First-principles data

PBEsol gives tetragonal Bi2O2Se (space group No. 139) (+3.6% biaxial strain in the (110) plane, other dimensions held) a minimum optical phonon frequency ω_min at the Γ point (imaginary modes negative) of -45.26 cm^-1. PBEsol predicts that Tc2Al (space group I4/mmm) (-1.5% uniaxial strain along [001]) has a minimum optical phonon frequency ω_min at the Γ point (imaginary modes negative) of 272.3 cm^-1. PBE predicts that cubic Mg3O4Zn (space group No. 221) (+1% biaxial strain in the (001) plane) has a minimum optical phonon frequency ω_min at the Γ point (imaginary modes negative) of 170.6 cm^-1. SevenNet-l3i5 (machine-learned potential) predicts that Ga3P2As (space group P3m1) has a minimum optical phonon frequency ω_min at the Γ point (imaginary modes negative) of 63.60 cm^-1. PET-OMat-S (machine-learned potential) predicts that cubic AlHfPdZr (space group No. 216) has a minimum optical phonon frequency ω_min at the Γ point (imaginary modes negative) of 96.45 cm^-1. PBEsol predicts that tetragonal Ba2HfO6Zr (space group No. 123) (-1.6% biaxial strain in the (110) plane) has a minimum optical phonon frequency ω_min at the Γ point (imaginary modes negative) of 77.02 cm^-1, an ε∞ (isotropic average) of 4.837 and a n∞ (orientational average) of 2.199. PET-MAD-S 1.6 (machine-learned potential) predicts that γ-Ge3N4 (space group Fd-3m) (-0.75% biaxial strain in the (001) plane) has a minimum optical phonon frequency ω_min at the Γ point (imaginary modes negative) of 151.6 cm^-1. PET-OMat-S (machine-learned potential) predicts that orthorhombic AlB4InMn4 (space group No. 65) (remark: doubtful: it relaxed to a cell whose proportions differ from the given one's by over 8%) has a minimum optical phonon frequency ω_min at the Γ point (imaginary modes negative) of 114.4 cm^-1. MACE-MPA-0 (machine-learned potential) gives orthorhombic Co3Fe4Mn (space group No. 65) a minimum optical phonon frequency ω_min at the Γ point (imaginary modes negative) of 143.6 cm^-1. vdW-DF-cx predicts that rhombohedral BrCs2F (space group No. 166) has a minimum optical phonon frequency ω_min at the Γ point (imaginary modes negative) of 52.23 cm^-1. PBEsol gives Ge3SiO8 (space group R-3) (-1.2% biaxial strain in the (0001) plane) a minimum optical phonon frequency ω_min at the Γ point (imaginary modes negative) of 175.6 cm^-1, an ε∞ (isotropic average) of 5.020 and a n∞ (orientational average) of 2.240. LDA predicts that trigonal GaInN2 (space group No. 156) has a minimum optical phonon frequency ω_min at the Γ point (imaginary modes negative) of 106.3 cm^-1. GFN1-xTB (tight binding) gives CaF2-type CoSi2 (at 6 GPa) a minimum optical phonon frequency ω_min at the Γ point (imaginary modes negative) of 340.5 cm^-1. MACE-MPA-0 (machine-learned potential) predicts that PtTe (space group P42/mmc) has a minimum optical phonon frequency ω_min at the Γ point (imaginary modes negative) of 76.36 cm^-1. SevenNet-0 (machine-learned potential) predicts that rhombohedral GeRu4Si3 (space group No. 146) has a minimum optical phonon frequency ω_min at the Γ point (imaginary modes negative) of 75.54 cm^-1. r²SCAN gives MgO3Si ilmenite a minimum optical phonon frequency ω_min at the Γ point (imaginary modes negative) of 289.4 cm^-1. r²SCAN predicts that C40 CrSi2 (-0.75% biaxial strain in the (0001) plane) has a minimum optical phonon frequency ω_min at the Γ point (imaginary modes negative) of 212.2 cm^-1. PBE+D3(BJ) predicts that hexagonal S2W (space group No. 194) (+3% biaxial strain in the (0001) plane) has a minimum optical phonon frequency ω_min at the Γ point (imaginary modes negative) of 27.26 cm^-1, an ε∞ (isotropic average) of 12.05 and a n∞ (orientational average) of 3.471. Experiment gives unstrained S2W (3R, R3m) an electronic permittivity of 6.8 (along c, 77 K, derived from reflectance at 0.83 um, liquid-nitrogen temperature). Experiment gives unstrained S2W (layered, uniaxial, P63/mmc) a refractive index of 2.44 (at 1550 nm, along c, spectroscopic ellipsometry). PBEsol gives hexagonal CCaFKO3 (space group No. 187) a minimum optical phonon frequency ω_min at the Γ point (imaginary modes negative) of 109.7 cm^-1, an ε∞ (isotropic average) of 2.461, a n∞ (orientational average) of 1.569 and a double refraction (ne − no) of -0.131. RPBE predicts that beta-tin Si (+2.4% uniaxial strain along [110]) has a minimum optical phonon frequency ω_min at the Γ point (imaginary modes negative) of 122.5 cm^-1. MACE-MPA-0 (machine-learned potential) predicts that rhombohedral As2MgSi (space group No. 166) (+2% biaxial strain in the (0001) plane) has a minimum optical phonon frequency ω_min at the Γ point (imaginary modes negative) of 115.3 cm^-1. CHGNet 0.3.0 (machine-learned potential) predicts that WNi (space group P4/mmm) (+1.6% biaxial strain in the (001) plane, other dimensions held) has a minimum optical phonon frequency ω_min at the Γ point (imaginary modes negative) of 127.1 cm^-1. r²SCAN+D3(BJ) gives SiH (space group P-3m1) (-1% biaxial strain in the (0001) plane) a minimum optical phonon frequency ω_min at the Γ point (imaginary modes negative) of 405.4 cm^-1. PBE+D3(BJ) predicts that beta-InSe has a minimum optical phonon frequency ω_min at the Γ point (imaginary modes negative) of 17.24 cm^-1. PBE predicts that nickeline (AsNi) (space group No. 194) (at 2.5 GPa) has a minimum optical phonon frequency ω_min at the Γ point (imaginary modes negative) of 113.7 cm^-1. PBE gives hexagonal RbTe2Y (space group No. 194) a minimum optical phonon frequency ω_min at the Γ point (imaginary modes negative) of 27.95 cm^-1. SevenNet-0 (machine-learned potential) gives orthorhombic Ge4LuV (space group No. 22) a minimum optical phonon frequency ω_min at the Γ point (imaginary modes negative) of 53.50 cm^-1. r²SCAN predicts that tetragonal Ba2HfNbO6 (space group No. 123) has a minimum optical phonon frequency ω_min at the Γ point (imaginary modes negative) of 90.59 cm^-1. PBE+D3(BJ) gives AlCl3 (space group C2/m) (at 2 GPa) a minimum optical phonon frequency ω_min at the Γ point (imaginary modes negative) of 122.0 cm^-1, an ε∞ (isotropic average) of 3.310 and a n∞ (orientational average) of 1.819. In experiments on AlCl3 (C2/m) at ambient pressure, the refractive index is 1.56 (at 589 nm). PBE predicts that antifluorite Li2Te has a minimum optical phonon frequency ω_min at the Γ point (imaginary modes negative) of 244.4 cm^-1, an ε∞ (isotropic average) of 5.023, a n∞ (orientational average) of 2.241 and a double refraction (ne − no) of 0.000. PBEsol gives trigonal GaInSb2 (space group No. 156) a minimum optical phonon frequency ω_min at the Γ point (imaginary modes negative) of 30.92 cm^-1. PBEsol predicts that Pb2ZrTiO6 (space group P4/mmm) has a minimum optical phonon frequency ω_min at the Γ point (imaginary modes negative) of -209.2 cm^-1.